Simulation summary

PBE gives CoPtAl2 (P4/mmm) (on the lattice of CoNiAl2) a magnetic moment of 0.18 μB/atom.

LDA predicts that WMoSeSTe2 (P3m1) (+1.6% [11-20] uniaxial strain) (remark: doubtful) has an electron band mass of 0.88 mₑ.

PBE predicts that Sn2Si3Ge5 (Imm2) (-1% biaxial strain parallel to (001)) has a longest center-to-vertex distance in the Ge coordination polyhedron of 2.665 angstrom and an out-of-plane strain ε⊥ for the (001) orientation of 0.786 %.

PBEsol predicts that BaAlSiH (P3m1) has an average volume per atom of 20.5 Å^3/atom.

MACE-MPA-0 (machine-learned potential) gives B2TaNbO8 (I-4m2) a compression modulus of 238 GPa.

PET-MAD-S 1.6 (machine-learned potential) predicts that NbGe2 (I4/mmm) has a softest optical mode frequency at q = 0 (negative if unstable) of 147.3 cm^-1.

SevenNet-l3i5 (machine-learned potential) predicts that Sr2HfFeO6 (Fm-3m) has an average volume per atom of 13.0 Å^3/atom.

r2SCAN gives SnGe3 (R3m) (-0.5% [11-20] uniaxial strain) a cell length a of 4.179 angstrom, a c-axis length of 20.51 angstrom, a density of 5.423 g cm⁻³, a nearest-neighbor distance averaged over all atoms of 2.507 angstrom, a shortest center-to-vertex distance in the Ge coordination polyhedron of 2.455 angstrom and a longest center-to-vertex distance in the Ge coordination polyhedron of 2.653 angstrom.

LDA predicts that 1T-SnSe2 has a softest optical mode frequency at q = 0 (negative if unstable) of 127.3 cm^-1.

MACE-MPA-0 (machine-learned potential) gives TlBiS2 (R-3m) (at 2 GPa) an average volume per atom of 26.8 Å^3/atom. Measurements on TlBiS2 (R-3m) at ambient pressure find a volume of 26.59 Å³/atom (295 K, diffraction).

rVV10 predicts that Hf3VS8 (P-3m1) (+1% biaxial strain parallel to (0001)) has a calculated energy gap of 0.00 eV.

PET-MAD-S 1.6+D3(BJ) (machine-learned potential) predicts that BiSbSe2Te (R3m) has an elastic stiffness coefficient c44 of 21.76 GPa and a Poisson's ratio (Voigt–Reuss–Hill average) of 0.262.

PBE predicts that Sc7InN8 (P2/m) (+3% biaxial strain parallel to (001)) has a longest center-to-vertex distance in the N coordination polyhedron of 2.389 angstrom and an out-of-plane strain ε⊥ for the (001) orientation of -1.312 %.

r2SCAN gives HfZr (P-3m1) a DOS near EF (about ±0.2 eV) of 0.736 states/eV per atom and a Fermi-surface average of vF of 3.803 10⁵ m/s.

MACE-MPA-0 (machine-learned potential) predicts that HfAu (Pm-3m) has an elastic stiffness coefficient c11 of 119.8 GPa, an elastic stiffness coefficient c12 of 128.4 GPa and an elastic stiffness coefficient c44 of 57.12 GPa.

PBE predicts that CdCoO2 (Pmmm) (at 4.5 gigapascals) has a max. atomic spin moment ms of 2.491 Bohr magnetons.